Within r2SCAN, RuTiO4 in Cmmm is found to have a spectrally averaged (400–700 nm) volume-normalised absorption of a small nanosphere in water of 9.4 μm² per μm³. Within r2SCAN, 2H-YCuO2 in P63/mmc is found to have a crystallographic density Dx of 5.00 g/cm^3, an energy above the lowest-energy combination of other phases of 20 meV atom⁻¹ and an atomization energy per atom of 6.02 eV atom⁻¹. AgInSnS4 in Imma was studied in r2SCAN, where its ε∞ (r2SCAN) equals 7.45. RuHoSi2(10-1) in P21/m was studied in r2SCAN, where its γ_surf equals 1.78 J m⁻². Within r²SCAN+rVV10, TiSr4N4(110) in P-1 is found to have a γ_surf of 0.99 J m⁻². Within r2SCAN, La2Zr2O7 in Fd-3m is found to have a κ_lat along the a axis at 300 K from the phonon Boltzmann equation in r2SCAN of 2.34 W/m-K, a phonon thermal conductivity along b at 300 K from r²SCAN Boltzmann transport calculations of 2.34 W/m-K, a κL,c(300 K) from DFT (r2SCAN) + phonon BTE of 2.34 W/m-K, a κ-weighted median phonon MFP (r2SCAN, BTE, 300 K) of 18.7 nm, a lattice contribution to the thermal conductivity at 300 K (directional average, single isotope per element, r2SCAN + BTE) of 2.35 W/m-K and a Γ_4ph/Γ_total of heat-carrying phonons at 300 K (r2SCAN, BTE) of 15.0 %. When it is measured, the thermal conductivity is 1.56 W/(m K) (pyrochlore) and the thermal conductivity is 2.41 W/(m K) (polycrystal, 98.75% dense, 295 K, laser flash). Within phonons alone in PBEsol, with the spins held in order, at 300 K, PtMn in P4/mmm (remark: relaxed again to an a axis 7% shorter than its try's) is found to have a phonon-limited electron mean free path at 300 K of 48.9 nm and a phonon-limited electrical resistivity at 300 K of 10.93 uOhm cm. As measured, it has a resistivity of 21 μΩ cm (polycrystal, 300 K). Within r2SCAN, AlPu2Si2 in P4/mbm is found to have a formation enthalpy of -0.60 eV atom⁻¹. Within r²SCAN+U, MnAsO4 in P21/c is found to have a MFP above which phonons contribute half of κL at 300 K from the Boltzmann transport equation with r²SCAN+U of 11.4 nm and a r2SCAN+U BTE 4ph share of heat-carrying phonon scattering at T = 300 K of 16.4 %. Within Boltzmann equation in PET-MAD, on a structure that the potential relaxed and DFT didn't, α-SrSiO3 in C2/c (temperature: 300) is found to have an off-diagonal share of the lattice thermal conductivity at 300 K in an MLIP-based BTE calculation of 13.09 %, a MLIP-BTE ratio of four-phonon to total scattering for heat-conducting modes at T = 300 K of 6.7 %, a phonon mean-free-path at a normalised accumulated thermal conductivity of 0.5 at 300 K (Peierls–Boltzmann equation, ML interatomic potential) of 19.9 nm, a κL along a at 300 K (MLIP, BTE) of 2.42 W/m-K, a phononic thermal conductivity κph parallel to the crystallographic b axis at 300 K from the BTE with a machine learning potential (MLP) of 2.41 W/m-K and a lattice thermal conductivity along [001] at 300 K obtained by solving the BTE with MLIP force constants of 2.77 W/m-K. Within LDA, Sc4In3Al in P4/mmm is found to have a bulk modulus of 83 GPa. Within r2SCAN, HfSc4N4 in I4/m is found to have a formation enthalpy of -1.90 eV atom⁻¹.